| compound | symmetry | system | theory | V/N [Å3/atom] | observed |
|---|---|---|---|---|---|
| Al2GaP5Sc2 | Imm2 | - | DFT-LDA | 21.6 | - |
| Cu2AgAl2 | R-3m | - | PET-OMat-S (machine-learned potential) | 14.6 | - |
| MgO5Zn4 | R3m | (10-10) in-plane biaxial strain of -2% | rigid-ion Morse (force field) | 11.5 | - |
| ReSe4Ta | P-6m2 | - | PBE+D3(BJ) | 20.3 | - |
| yttrium dialuminide (YAl2) | Fd-3m | - | r2SCAN meta-GGA | 20.2 | - |
| Fe2Ni5Pt | Pmmm | (100) in-plane biaxial strain of -1.2% | DFT (PBEsol) | 11.2 | - |
| S7SeTi2W2 | Cm | - | PBE+D3(BJ) | 18.1 | - |
| Cu3Ir | Cmmm | - | DFT-LDA | 12.0 | - |
| HfN2W | P3m1 | - | DFT (PBE) | 13.3 | - |
| MnNiP | P-62m | (10-10) in-plane biaxial strain of +2.4% | PET-OMat-S (machine-learned potential) | 11.7 | - |
| platinum (Pt) | - | - | DFT (PBE) | 15.6 | volume 15.09 Å³/atom (diffraction) |
| NbO4Zr | Pc | - | DFT (PBE) | 11.5 | - |